Computed values

With GFN1-xTB (tight binding), we obtain for tetragonal GaInN$_{2}$ in P-4m2, tetragonal (under biaxial strain of +1% in the (001) plane) a lowest optical phonon at the zone centre (negative if imaginary) of 103.6 cm⁻¹.

Calculations on trigonal Ga$_{3}$PSb$_{2}$ in P3m1, trigonal (under uniaxial strain of +3% in the [11-20] direction, other dimensions fixed) with GGA-PBEsol yield a density of states within about 0.2 eV of the Fermi level of 0.051 states/eV per atom, an energy relative to the unstrained cell of 6.864 meV/atom and a uniaxial stress, positive in tension of 2.947 GPa.

With r²SCAN, we obtain for orthorhombic BiOBr (bismuth oxide bromide) in Pnma, orthorhombic a volume of 22.4 Å³/atom. Measurements on BiOBr (P4/nmm) find a volume of 20.64 Å³/atom (diffraction).

Calculations on hexagonal NbTaN$_{2}$ in P-6m2, hexagonal with PET-OMat-S (machine-learned potential) yield a volume of 11.0 Å³/atom.

Calculations on trigonal In$_{2}$YN$_{3}$ in P-3m1, trigonal with revPBE yield a hole mass (harmonic mean over directions) of 0.669 m_e, a shear modulus (Hill average) of 81.60 GPa, a Young's modulus (Hill average) of 205.9 GPa, an elastic constant C11 of 281.5 GPa and an elastic constant C12 of 86.86 GPa.

With GGA-PBE, we obtain for Ni8GeSi7 in Pm (+1.5% uniaxial strain along [100]) a theoretical band gap of 0.00 eV.

With AM05, we obtain for RbYCdN2 in P-4m2 (remark: doubtful: the gap is so narrow that the bands may be inverted) a hole mass (harmonic mean over directions) of 1.753 m_e.

With GGA-PBEsol, we obtain for La2Se2HI in Pmm2 (+1% biaxial strain in the (100) plane) a volume of 26.8 Å³/atom.

Calculations on ScInSi2O7 in C2 with SevenNet-0 (machine-learned potential) yield a shear modulus (Hill average) of 60.98 GPa, a Young's modulus (Hill average) of 161.2 GPa, a Poisson's ratio (Hill average) of 0.321, a longitudinal speed of sound in a polycrystal of 7.537 km/s, a transverse speed of sound in a polycrystal of 3.868 km/s and an elastic Debye temperature of 561.1 K.

Calculations on orthorhombic SnHfO$_{4}$ in Cmmm, orthorhombic (under biaxial strain of +1% in the (001) plane) with HSE06@PBE yield a theoretical smallest direct gap of 4.085 eV.

With r²SCAN+SOC, we obtain for tetragonal PbTh in I4$_{1}$/amd, tetragonal (remark: doubtful: it includes the strain energy of another functional's geometry) an energy of formation of -0.35 eV/atom.

Calculations on trigonal GaInSe$_{2}$ in P3m1, trigonal with PBE+D3(BJ) yield a theoretical smallest direct gap of 0.460 eV.

Calculations on rhombohedral NbHf$_{3}$N$_{4}$ in R-3m, rhombohedral with LDA yield a density of states within about 0.2 eV of the Fermi level of 0.345 states/eV per atom.

With GGA-PBEsol, we obtain for rock-salt gadolinium bismuthide a largest spin moment on one atom of 6.779 μB.

Calculations on hexagonal GaInZn$_{4}$O$_{7}$ in P6$_{3}$/mmc, hexagonal (under biaxial strain of +2.4% in the (0001) plane) with r²SCAN yield a mean electron mass of 0.20 m_e.

Calculations on Br5 Cs3 Zn1 in I4/mcm, tetragonal (under biaxial strain of -4.5% in the (001) plane) with LDA yield a mean electron mass of 0.34 m_e.